DFT results

Compound & Symmetry & Case & Method & Remark & Atomic volume [Å³ per atom] & experiment \\
\hline
trigonal Hf2TaPtS8 & #156 & - & optB88-vdW & - & 21.0 & - \\
monoclinic Sc6As4TeS & #12 & uniaxial strain ε = -2% along [001] & PET-MAD-S 1.6 (machine-learned potential) & - & 20.6 & - \\
orthorhombic BaPb4Se5 & #71 & - & HSE06 & - & 30.7 & - \\
Li2Ti7Nb6O30 & P3 & -1.5% uniaxial strain along [1-100] & PET-OMat-S+D3(BJ) (machine-learned potential) & - & 11.9 & - \\
tetragonal CoNi2Pd & #123 & biaxially strained by -1% in the (001) plane & EAM (force field) & - & 12.1 & - \\
tetragonal LaCoGe3 & #107 & biaxially strained by +2% in the (001) plane & LDA & - & 18.1 & unstrained LaCoGe3 (I4mm): volume = 18.67 Å³/atom (diffraction) \\
rhombohedral Cu2STe & #160 & at 3 gigapascals & PBEsol & - & 19.3 & - \\
ZrTa3Pt2Ge4 & Cm & -0.5% uniaxial strain along [001] & PBEsol & - & 16.6 & - \\
monoclinic molybdenum diphosphide & #12 & uniaxial strain ε = -1.2% along [001] & LDA & - & 14.1 & - \\
hexagonal EuGe3 & #194 & - & r²SCAN & - & 21.5 & - \\
rhombohedral calcium fluosilicate & #148 & - & r²SCAN & doubtful: it relaxed to a cell whose proportions differ from the given one's by over 8% & 13.2 & - \\
orthorhombic La3Cu & #44 & - & PET-OMat-S (machine-learned potential) & - & 30.6 & - \\
C20H16Br2 & P-1 & at 3 GPa & r2SCAN+D4 & - & 8.8 & C20H16Br2 (P-1) at ambient pressure: volume = 10.60 Å³/atom (133 K, diffraction) \\
UBi2O6 & P-3m1 & +3% biaxial strain in the (0001) plane & r2SCAN+D4 & - & 14.2 & - \\
tetragonal TiMn4Mo5 & #123 & - & PBEsol & - & 13.4 & - \\
monoclinic V2W2C3 & #12 & - & PET-OMat-S (machine-learned potential) & - & 10.7 & - \\
cubic Pt7Al & #225 & - & r2SCAN+SOC & - & 15.1 & - \\
orthorhombic GaAl4As4Sb & #44 & - & MACE-MPA-0 (machine-learned potential) & - & 24.5 & - \\
rhombohedral AlGa3P2As2 & #160 & - & PBEsol & - & 21.4 & - \\
C4H8N2O4 & C2/m & - & HSE06+D3 & - & 9.2 & volume = 9.35 Å³/atom (diffraction) \\
monoclinic NaHO & - & - & SevenNet-0+D3(BJ) (machine-learned potential) & - & 10.1 & volume = 10.98 Å³/atom (diffraction) \\
Sr2CoGe & R3m & - & PBEsol & - & 29.9 & - \\
Co2FeAl & Fm-3m & +2.4% biaxial strain in the (110) plane & PBEsol & - & 11.5 & - \\
cubic CaTiIrAl & #216 & - & PBEsol & - & 16.5 & - \\
monoclinic Mg5ZnS4TeSe & #6 & - & r²SCAN & - & 24.2 & - \\
delafossite silver indium oxide & #166 & - & GAM & - & 15.9 & volume = 14.63 Å³/atom (diffraction) \\
α-PbO2 & Pbcn & at 8 GPa & PBEsol & - & 12.6 & PbO2 (Pbcn) at ambient pressure: volume = 13.49 Å³/atom (diffraction) \\
rhombohedral Pb4STe3 & #166 & ordered R3m structure with 12% unlike-atom pairs & r²SCAN & - & 32.6 & - \\
monoclinic elemental fluorine & #12 & - & r2SCAN+D3(BJ) & doubtful & 14.2 & - \\
tetragonal La2Ag3Sn6 & #107 & - & PET-OMat-S (machine-learned potential) & - & 26.4 & - \\
cubic SrHfPb2O6 & #216 & - & r2SCAN+rVV10 & - & 14.4 & - \\
tetragonal BeHgSi2As4 & #82 & - & r²SCAN & - & 21.4 & - \\